DFT results

Task: estimate the HISS result for Cu2FeI4 (I-42m).
Answer: net magnetization 0.00 μB/atom

Q: What does DFT-PBEsol give for rhombohedral F₆NaRu (R3̄, no. 148) ((0001) in-plane biaxial strain of +1%) (remark: doubtful: it relaxed to a cell whose proportions differ from the given one's by over 8%)?
A: The net magnetization is 0.38 μB/atom.

Task: estimate the DFT-HSE06 result for rhombohedral O₆TiV₃ (R3, no. 146).
Answer: net magnetization 0.70 μB/atom

Task: estimate the DFT (LDA) result for trigonal Cd₂I₆Mn (P3̄1m, no. 162) (at the lattice parameters of Ca₂MnI₆).
Answer: net magnetization 0.56 μB/atom

Task: estimate the DFT-PBEsol result for hexagonal Co₄FeMn (P6/mmm, no. 191) (+2.4% axial strain along [0001] at fixed cross-section) (remark: doubtful).
Answer: net magnetization 0.68 μB/atom

Task: estimate the DFT-HSE06 result for orthorhombic AlMn₃Sn₂ (Cmmm, no. 65) (remark: not the ground state).
Answer: net magnetization 2.17 μB/atom

Task: estimate the DFT (LDA) result for NbVF6 (I4/mmm).
Answer: net magnetization 0.00 μB/atom

Task: estimate the r2SCAN+SOC result for tetragonal Au₄Mn (I4/m, no. 87).
Answer: net magnetization 0.87 μB/atom
In the lab, it shows a saturation moment per atom of 0.83 μB (Ni4Mo type, extrapolated to 0 K).

Task: estimate the DFT (LDA) result for MnGa2 (P4/mmm).
Answer: net magnetization 0.44 μB/atom

Q: What does DFT-r2SCAN give for cubic CoGeMn₂ (F4̄3m, no. 216) (+1.5% axial strain along [001] at fixed cross-section)?
A: The net magnetization is 2.24 μB/atom.
In the lab, unstrained CoGeMn2 (F-43m) shows a saturation moment per atom of 0.7475 μB (polycrystal, 5 K, SQUID).

Q: What does DFT-PBEsol give for CrIr3 (R-3m) (remark: doubtful: two programs disagree under PBEsol)?
A: The net magnetization is 0.27 μB/atom.

Task: estimate the HSEsol result for Ba2MnO3 (Immm).
Answer: net magnetization 0.53 μB/atom

Task: estimate the rMS-RPBEl result for trigonal Ga₂NiRh₃ (P3̄m1, no. 164).
Answer: net magnetization 0.29 μB/atom

Q: What does DFT-HSE06 give for hexagonal FePd₅ (P6̄2m, no. 189)?
A: The net magnetization is 0.85 μB/atom.

Q: What does DFT-r2SCAN give for EuCoGe3 (I4mm)?
A: The net magnetization is 1.33 μB/atom.

Q: What does optB88-vdW give for Sc3Ti3W2Zn4 (I4/mmm)?
A: The net magnetization is 0.08 μB/atom.

Q: What does WC give for ScMn2Si2 (I4/mmm)?
A: The net magnetization is 0.67 μB/atom.

Task: estimate the r2SCAN+rVV10 result for trigonal NbReSSe₃ (P3m1, no. 156) (remark: doubtful: the cells may be in different spin or electronic states, so their differences needn't come from the stated change).
Answer: net magnetization 0.01 μB/atom

Task: estimate the DFT-HSE06 result for tetragonal FeOPdTe (P4/nmm, no. 129).
Answer: net magnetization 1.09 μB/atom

Task: estimate the DFT-HSE06 result for ZnMnP (P4/nmm) (remark: doubtful: it relaxed to a cell whose proportions differ from the given one's by over 8%).
Answer: net magnetization 1.33 μB/atom

Task: estimate the PBEsol+U result for tetragonal Cs₂F₅Ni (P4/mmm, no. 123) (-3.6% uniaxial strain parallel to [001]).
Answer: net magnetization 0.00 μB/atom

Task: estimate the OFR2 result for orthorhombic MnPt₄Ta₂V (Cmmm, no. 65) (remark: doubtful).
Answer: net magnetization 0.21 μB/atom

Task: estimate the DFT (LDA) result for L10 MnPd (P4/mmm, no. 123) (-0.75% uniaxial strain parallel to [110]).
Answer: net magnetization 0.00 μB/atom

Q: What does WC give for orthorhombic CrHfN₃Ti (Imm2, no. 44)?
A: The net magnetization is 0.36 μB/atom.

Q: What does MGGAC give for monoclinic MgO₂V (C2/m, no. 12) (-1% uniaxial strain parallel to [100])?
A: The net magnetization is 0.00 μB/atom.

Q: What does mBEEF give for MgRhF6 (R-3)?
A: The net magnetization is 0.12 μB/atom.

Task: estimate the vdW-DF2 result for Ti2PdAg (Fm-3m).
Answer: net magnetization 0.48 μB/atom

Q: What does DFT-PBEsol give for monoclinic As₄MnRu (P2/m, no. 10)?
A: The net magnetization is 0.17 μB/atom.

Q: What does DFT-PBEsol give for trigonal Mn₂NiPt₉ (P3̄m1, no. 164) ((0001) in-plane biaxial strain of +2.4%)?
A: The net magnetization is 0.78 μB/atom.

Q: What does rev-vdW-DF2 give for trigonal BaIrO₆Sn (P312, no. 149) (remark: not the ground state)?
A: The net magnetization is 0.31 μB/atom.

Task: estimate the DFT-PBEsol result for MgNiSb (F-43m) (on the lattice of InNiSb).
Answer: net magnetization 0.00 μB/atom

Q: What does HSE12 give for cubic Fe₃NPd (Pm3̄m, no. 221)?
A: The net magnetization is 1.83 μB/atom.